First-principles data

In experiments on C4F12O5Sb2 (C2/c), the volume is 14.76 Å³/atom (diffraction). With HSE06+D3(BJ), we obtain for C4F12O5Sb2 (C2/c, monoclinic) a mean atomic volume of 14.6 Å3/atom. Calculations on Mo2NbSnS8 (Amm2, orthorhombic) with rVV10 yield a ΔEf of -0.67 eV atom⁻¹. With HSE06, we obtain for MnCo4Ge6 (I-42m) a DOS near EF (about ±0.4 eV) of 0.203 states/eV per atom, a DOS spin polarization near EF of 6.51 % and a maximum local spin moment of 4.515 μ_B. Calculations on WV2S2Se4 (P3m1, trigonal) (shear strain of +4.5% between the [11-20] and [1-100] directions) with HSE06+D3(BJ) yield a theoretical band gap of 0.68 eV. Calculations on NbPt3S3Se5 (P3m1, trigonal) with r²SCAN+D3(BJ) yield a C33 of 29.78 GPa, a C44 of 18.37 GPa and a Poisson's ratio νH in the Hill approximation of 0.235. With r2SCAN, we obtain for LuS2 (C2/m, monoclinic) a bulk modulus B0 of 81 GPa. With r2SCAN, we obtain for GdOH (R-3m) (+1.5% biaxial strain in the (0001) plane) a hole effective mass (harmonic mean over directions) of 0.823 m_0, a maximum local spin moment of 6.753 μ_B, a ΔE vs. the undeformed cell of 4.129 meV atom⁻¹ and a direction-averaged in-plane stress σip (positive for tension) of 3.566 GPa. Calculations on Hg4ZnSeTe4 (I-4m2, tetragonal) with SOGGA yield a mean atomic volume of 31.6 Å3/atom. Calculations on Ta2In (I4/mmm) with PBEsol yield a theoretical band gap of 0.00 eV. With RPA@r²SCAN, we obtain for MgNiGa (I4mm, tetragonal) (remark: doubtful: it includes the strain energy of another functional's geometry) a ΔEf of -0.27 eV atom⁻¹. Calculations on MgPb2ZnTe4 (Pmm2, orthorhombic) with vdW-DF3-opt2 (remark: doubtful) yield a hole effective mass (harmonic mean over directions) of 0.420 m_0. Calculations on Ag4SiGeS6 (P1, triclinic) with AM05 yield a ΔEf of -0.32 eV atom⁻¹. With PBEsol, we obtain for Ga2In4P5As (P3m1) (remark: doubtful: the gap is so narrow that the bands may be crossed or inverted) a theoretical minimum direct band gap of 0.115 eV. Calculations on MgPb4Se4Te (I4mm, tetragonal) with PBEsol yield a theoretical minimum direct band gap of 0.305 eV. With rSCAN, we obtain for NaLiZnS2 (P3m1, trigonal) a mean atomic volume of 18.2 Å3/atom. With MACE-MPA-0 (machine-learned potential), we obtain for 2H delafossite CuCrO2 (+1.5% (0001) biaxial strain, out-of-plane dimension fixed) a ΔE vs. the undeformed cell of 4.248 meV atom⁻¹ and a direction-averaged in-plane stress σip (positive for tension) of 3.819 GPa. With PBEsol, we obtain for PdInF6 (P-1, triclinic) a mean atomic volume of 14.0 Å3/atom. Calculations on ScIn2AlN4 (P4/mmm, tetragonal) with PBEsol yield a Debye characteristic temperature from elastic data of 644.2 K. In the lab, VNiSi (Pnma) shows a = 5.956 Å (powder, Guinier X-ray diffraction, on the paper's own axes). Calculations on VNiSi (Pnma) (-1% biaxial strain in the (010) plane) with r2SCAN yield a lattice parameter a of 5.915 Å, a b lattice parameter of 3.535 Å, a unit-cell parameter c of 6.817 Å, a D_calc of 6.417 g/cm3, an average nearest-neighbor distance ⟨dNN⟩ of 2.323 Å and a shortest center-to-vertex distance in the Si coordination polyhedron of 2.241 Å. Calculations on Ru3Al5 (C2/m) with optPBE-vdW yield a mean atomic volume of 14.2 Å3/atom. Calculations on CoCu5Pd3 (Imm2, orthorhombic) (10 GPa) with PBEsol yield a lattice parameter a of 3.463 Å, a b lattice parameter of 7.907 Å, a unit-cell parameter c of 7.796 Å, a D_calc of 10.83 g/cm3, an average nearest-neighbor distance ⟨dNN⟩ of 2.509 Å and a shortest center-to-vertex distance in the Pd coordination polyhedron of 2.531 Å. With GLLB-SC, we obtain for CH3Cl3Sn (Pnma, orthorhombic) a conduction-band effective mass of 0.87 m_0. Calculations on SrAg2Pb2 (P4/nmm) (on the lattice of SrAg2Sn2) with r²SCAN+rVV10+SOC (remark: doubtful) yield a DOS near EF (about ±0.2 eV) of 0.464 states/eV per atom. Measurements on GaP (P63mc) find a band gap of 2.19 eV (nanostructure, film, 10 K, photoluminescence excitation). Measurements on unstrained GaP (phase not stated) find a hole mass of 0.6 m_e (4 K). With HSE06, we obtain for wurtzite GaP (P6_3mc, hexagonal) (shear strain of +1.12% between the [1-100] and [11-20] directions) a theoretical minimum direct band gap of 2.135 eV, a hole effective mass (harmonic mean over directions) of 0.302 m_0, a ΔE vs. the undeformed cell of 0.453 meV atom⁻¹ and a stress in shear of 0.652 GPa.